Calculated properties

compound; space group; system; theory; calculated VBM–CBM gap [eV]; experiment
rhombohedral TiBaO₃; R3m; -; HSE06; 4.04; TiBaO3 (P4mm): band gap = 3.3 eV (n-type)
Zr₃HfSn₂Ba₂O₁₂; Cm; -; PBE0@PBE; 4.93; -
Pb4Se3S; Pm-3m; -; LDA; 0.00; -
NbTi₂N₃(001) surface; I4/mmm; 12.8 Å film; r²SCAN; 0.00; -
GaS; R3̄m; sheet, 2 layers; PBE+D3(BJ); 2.07; GaS (3-layer polytype, R-3m): band gap = 2.55 eV (film, room-temperature photoluminescence)
IrInBi; F-43m; (110) surface, 4.6 Å film; LDA; 0.00; -
CuLaO₂; -; (11-20) film, about 8 Å thick, with Y for the outermost La; HSEsol; 3.78; -
Cu₄Li₃NaO₄; Imm2; -; HSE06+D4; 2.33; -
Ge₃Sb₂SeS₂Te₃; Cm; -; LDA; 0.34; -
α-PtTi(001) surface; -; 14.5 Å film; PW91; 0.00; -
TiZrPb₂O₆; Pmm2; -; B3LYP; 3.91; -
CuZnO2; -; (110) film, about 8 Å thick ({110} on the underlying tetragonal axes), with Mg for the outermost Cu; HSE03; 2.78; -
B1 MgS(001) surface; -; 10.4 Å film; HSE06@PBE; 4.01; -
Sn₂TiHfS₈; C2/m; -; r²SCAN; 0.46; -
wurtzite SiC; -; -; LDA; 2.16; band gap = 3.2 eV (2H)
TiGe₂O₆(001) surface; C2; 17.3 Å film; HSE06; 5.80; -
MnSb; -; (11-20) film, about 8 Å thick; r²SCAN; 0.00; -
AlCo(101̄0) surface; R3̄m; 3.9 Å film; PBE; 0.00; bulk AlCo (Pm-3m): band gap = 0 eV (metallic, no gap)
Ag3Sn; Pmmn; (100) surface, 4.7 Å film; LDA; 0.00; bulk Ag3Sn (Pmmn): band gap = 0 eV (a metal, no gap)
β-GaSe; P63/mmc; sheet, 3 layers; LDA; 1.09; GaSe (P63/mmc): band gap = 3.5 eV (film, doped, 1 layer, 77 K, scanning tunnelling spectroscopy)
PbF₂(111) surface; Fm3̄m; 6.8 Å film; r²SCAN; 4.85; bulk PbF2 (CaF2 type, Fm-3m): band gap = 5.0 eV (approximate)
As₄S₂Se₂Br₃Cl; Pm; -; LDA; 1.05; -
stishovite (SiO₂); -; (100) surface plane, 6.3 Å film; LDA; 4.59; bulk SiO2 (P42/mnm): optical gap = 8.75 eV (single crystal, 290 K, optical absorption threshold)
K₂TeO₃; P3̄; -; HSE06; 4.77; -